formula & symmetry & theory & remark & result & experiment \\
\hline
AlB2-type chromium diboride & - & vdW-DF-cx & - & unit-cell edge length a 2.950 Å; lattice constant c 3.022 Å & a = 2.969 Å (hexagonal) \\
RbAg₂SbS₄ & No. 154 & r2SCAN+D3 & - & atomic volume 26 Å³ per atom & volume = 26.49 Å³/atom (diffraction) \\
γ-tin nitride & - & optB86b-vdW & - & unit-cell edge length a 9.091 Å & a = 9.037 Å (γ, spinel) \\
barium manganite & No. 186 & r2SCAN & - & atomic volume 14 Å³ per atom & BaMnO3 (P63/mmc): volume = 13.03 Å³/atom (diffraction) \\
malayaite (CaSnSiO₅) & - & MS2 & - & calculated smallest valence-to-conduction band separation at the same k-point 3.89 eV & - \\
Pb₄V₂O₄(Se₂O₅)(SeO₃)₄ & No. 43 & revTPSS & - & calculated smallest valence-to-conduction band separation at the same k-point 2.45 eV & - \\
rutile MgF2 & P42/mnm & LAK & - & atomic volume 11 Å³ per atom & volume = 10.88 Å³/atom (diffraction) \\
alpha-strontium metasilicate & - & SCAN & - & ΔE_f -3.3 eV per atom & formation enthalpy = -390.4 kcal/mol (298 K) \\
cadmium chloride & No. 166 & BLYP & it relaxed far from the starting structure; without LO-TO splitting & highest optical phonon frequency at Γ 202 cm^-1 & - \\
Ag3VO4 & C2/c & revPBE+D3 & - & atomic volume 14 Å³ per atom & volume = 14.58 Å³/atom (100 K, diffraction) \\
orpiment (arsenic(III) sulfide) & - & HSE06 & it relaxed far from the starting structure & atomic volume 29 Å³ per atom & volume = 23.38 Å³/atom (diffraction) \\
CsCdInTe3 & C2/c & BEEF-vdW & - & calculated bandgap 1.2 eV & band gap = 1.78 eV (direct) \\